Computed values

rock-salt GaAs [Fm-3m]; r2SCAN; DOS near EF (about ±0.2 eV): 0.532 states/eV per atom; avg. Fermi velocity vF: 9.328 10⁵ m/s; relative energy vs. the wurtzite polymorph: 391.6 meV/atom
SiC [P3m1]; PET-OMAD-S (machine-learned potential); cell volume per atom: 10.3 Å^3/atom [measured: SiC (R3m): volume 10.33 Å³/atom (diffraction)]
K₂Hg₃Ge₂S₈ [C2], +3% uniaxial strain along [100]; PBEsol; strain energy per atom: 1.341 meV/atom; σ (uniaxial, tension positive): 0.609 GPa
WC-type TaC, at 3 GPa; PBEsol; cell volume per atom: 11.2 Å^3/atom [measured: TaC (Fm-3m) at ambient pressure: volume 11.04 Å³/atom (diffraction)]
CrTiCN [Pmmm]; PBE; E_form: -0.73 eV/atom
ScInAl₂N₄ [P4̄2m], on the lattice of ScGaAl2N4; PBEsol (remark: without LO-TO splitting); maximum zone-center phonon frequency (no LO-TO splitting): 716 cm-1
γ-In₂Se₃; PBEsol; E_form: -0.49 eV/atom [measured: In2Se3 (phase not stated): formation enthalpy -345.6 kJ/mol (298 K)]
SrCaFeNbO₆ [F4̄3m]; PBE (remark: doubtful); DOS near EF (about ±0.2 eV): 0.499 states/eV per atom; near-EF spin polarization: -32.25 %
Ta₄MnS₈ [P6₃/mmc], +1.2% biaxial strain in the (0001) plane; CHGNet 0.3.0 (machine-learned potential); cell volume per atom: 19.3 Å^3/atom
ordered Cd₀.₅Zn₀.₅S [Pm], +1.5% biaxial strain in the (001) plane, other dimensions held; PET-OMat-S (machine-learned potential); strain energy per atom: 4.312 meV/atom; average in-plane normal stress (+ tensile, − compressive): 1.930 GPa
rutile-type SiO₂, +3% uniaxial strain along [100], other dimensions held; PBEsol; total (electronic + ionic) dielectric constant: 11.9 [measured: unstrained SiO2 (amorphous, fused quartz): static permittivity 3.9 (at 1 MHz)]
LaFeSe₃ [Pm3̄m]; PBE; E_form: -0.86 eV/atom